Simulation summary

Calculations on CsTlHfF6 (P312) with PET-MAD-S 1.6 (machine-learned potential) yield a lowest optical phonon at the zone centre (negative if imaginary) of -41.87 cm⁻¹.

Calculations on TaRuNiZn (F-43m, No. 216) with GGA-PBEsol yield a lowest optical phonon at the zone centre (negative if imaginary) of 170.3 cm⁻¹.

Calculations on K2PtSe2 (Immm, No. 71) (under +1.5% shear between [100] and [010]) with r²SCAN yield a lowest optical phonon at the zone centre (negative if imaginary) of 65.42 cm⁻¹, a mean electronic relative permittivity of 5.506 and a long-wavelength refractive index (mean over directions) of 2.346.

With HSE06, we obtain for MoAgNi2 (I-4m2, No. 119) a lowest optical phonon at the zone centre (negative if imaginary) of 141.9 cm⁻¹.

Calculations on VCo3S4 (P-43m, No. 215) (in the unit cell of VCo3Se4) with PET-OMat-S (machine-learned potential) yield a lowest optical phonon at the zone centre (negative if imaginary) of 98.66 cm⁻¹.

With MACE-MPA-0 (machine-learned potential), we obtain for CdHgZn2S4 (R3m, No. 160) (ε = -4.5% along [11-20], all other strain components zero) a lowest optical phonon at the zone centre (negative if imaginary) of 21.11 cm⁻¹.

As measured, TlBiS2 (R-3m) has a thermal conductivity of 0.875 W/(m K) (300 K). With r²SCAN, we obtain for TlBiS2 (R3m) a lowest optical phonon at the zone centre (negative if imaginary) of 37.88 cm⁻¹, a mean lattice thermal conductivity at 300 K of 0.963 W/(m K), a lattice thermal conductivity across the c axis at 300 K of 1.140 W/(m K), a lattice thermal conductivity along the c axis at 300 K of 0.609 W/(m K) and a mean lattice thermal conductivity at 300 K with a single isotope of each element of 0.963 W/(m K).

Calculations on Co2Al3 (P-3m1, No. 164) with r²SCAN yield a lowest optical phonon at the zone centre (negative if imaginary) of 206.7 cm⁻¹.

With HISS, we obtain for MgCu2SiSeTe3 (Cm, No. 8) (+2.25% (001) biaxial strain) a lowest optical phonon at the zone centre (negative if imaginary) of 56.17 cm⁻¹.

With r²SCAN, we obtain for Mn2FeIn (F-43m) (remark: not the ground state) a lowest optical phonon at the zone centre (negative if imaginary) of 143.4 cm⁻¹.

Calculations on Sr4SeS5 (Cm) with PET-OMAD-S (machine-learned potential) yield a lowest optical phonon at the zone centre (negative if imaginary) of 54.10 cm⁻¹.

In experiments on LiF (Fm-3m), the thermal conductivity is 10 W/(m K) (single crystal, 273 K) and the thermal conductivity is 11 W/(m K). In experiments on LiF (cubic, Fm-3m), the thermal conductivity is 11.3 W/(m K). Calculations on LiF (P6_3/mmc, No. 194) with GGA-PBEsol yield a lowest optical phonon at the zone centre (negative if imaginary) of 238.9 cm⁻¹, a mean lattice thermal conductivity at 300 K of 18.85 W/(m K), a lattice thermal conductivity across the c axis at 300 K of 13.20 W/(m K), a lattice thermal conductivity along the c axis at 300 K of 30.16 W/(m K) and a mean lattice thermal conductivity at 300 K with a single isotope of each element of 18.93 W/(m K).

Calculations on Ti2Nb4C3 (P-3m1, No. 164) with GGA-PBEsol yield a lowest optical phonon at the zone centre (negative if imaginary) of -63.21 cm⁻¹.

Calculations on Ag2Rh3Zn (P4/mmm) with r²SCAN yield a lowest optical phonon at the zone centre (negative if imaginary) of 69.82 cm⁻¹.

With MACE-MPA-0 (machine-learned potential), we obtain for LiRh2NiC (P4/mmm) (on the lattice of MgRh2NiC) a lowest optical phonon at the zone centre (negative if imaginary) of 79.38 cm⁻¹.

With r²SCAN, we obtain for CsAgAsCl6 (C2, No. 5) (ε = +1% along [001], all other strain components zero) a lowest optical phonon at the zone centre (negative if imaginary) of 24.89 cm⁻¹.

With HSE06, we obtain for YZr2Cu (P4mm, No. 99) a lowest optical phonon at the zone centre (negative if imaginary) of 86.14 cm⁻¹.

Calculations on NiAu2 (I4/mmm, No. 139) with PET-OMat-S (machine-learned potential) yield a lowest optical phonon at the zone centre (negative if imaginary) of 79.88 cm⁻¹.

Calculations on SbAlF6 (R-3, No. 148) with GGA-PBEsol yield a lowest optical phonon at the zone centre (negative if imaginary) of 96.04 cm⁻¹.

With GGA-PBEsol, we obtain for Mg2Cd3S5 (R3m, No. 160) ((0001) in-plane biaxial strain of +1.5%, no out-of-plane cell relaxation) a lowest optical phonon at the zone centre (negative if imaginary) of 31.61 cm⁻¹, a mean electronic relative permittivity of 5.351, a long-wavelength refractive index (mean over directions) of 2.313 and a birefringence (extraordinary less ordinary index) of -0.039.

Calculations on Ca2In2S5 (P-3m1, No. 164) (-1.6% (0001) biaxial strain) with PET-MAD-S 1.6+D3(BJ) (machine-learned potential) yield a lowest optical phonon at the zone centre (negative if imaginary) of 24.49 cm⁻¹.

With GGA-PBEsol, we obtain for RbK2H2F (I4/mmm) a lowest optical phonon at the zone centre (negative if imaginary) of 61.51 cm⁻¹, a mean electronic relative permittivity of 2.596, a long-wavelength refractive index (mean over directions) of 1.611 and a birefringence (extraordinary less ordinary index) of 0.003.

With r²SCAN, we obtain for Na2Cu2ZrSe4 (C2/m, No. 12) (in the unit cell of Na2Cu2ZrS4) a lowest optical phonon at the zone centre (negative if imaginary) of 64.75 cm⁻¹.

With GGA-PBEsol, we obtain for CsEuS2 (P6_3/mmc, No. 194) a lowest optical phonon at the zone centre (negative if imaginary) of 36.52 cm⁻¹.

With GGA-PBEsol, we obtain for MgSeO4 (Cmcm) a lowest optical phonon at the zone centre (negative if imaginary) of 114.4 cm⁻¹, a mean lattice thermal conductivity at 300 K of 7.514 W/(m K) and a mean lattice thermal conductivity at 300 K with a single isotope of each element of 7.605 W/(m K).

With r²SCAN, we obtain for AuNCO (Cmcm) a lowest optical phonon at the zone centre (negative if imaginary) of 24.34 cm⁻¹, a mean electronic relative permittivity of 5.036 and a long-wavelength refractive index (mean over directions) of 2.244.

Calculations on TiSnPtS6 (R3, No. 146) with r2SCAN+D3(BJ) yield a lowest optical phonon at the zone centre (negative if imaginary) of -32.35 cm⁻¹.

With MACE-MPA-0 (machine-learned potential), we obtain for Rb3CuI2 (Immm, No. 71) ((001) in-plane biaxial strain of +1.5%, no out-of-plane cell relaxation) a lowest optical phonon at the zone centre (negative if imaginary) of 30.60 cm⁻¹.

With r²SCAN, we obtain for CsInMo2O8 (P-3m1, No. 164) a lowest optical phonon at the zone centre (negative if imaginary) of -37.51 cm⁻¹.

Calculations on Hf2TiRu3Fe3Ge3 (Imm2, No. 44) with GGA-PBEsol yield a lowest optical phonon at the zone centre (negative if imaginary) of 113.2 cm⁻¹.

With PET-OMat-S (machine-learned potential), we obtain for IrAgCu2 (P4/mmm, No. 123) a lowest optical phonon at the zone centre (negative if imaginary) of 83.66 cm⁻¹.

Calculations on Mg2SnGeN4 (Pmn2_1, No. 31) with GGA-PBEsol yield a lowest optical phonon at the zone centre (negative if imaginary) of 101.5 cm⁻¹, a mean electronic relative permittivity of 5.675 and a long-wavelength refractive index (mean over directions) of 2.382.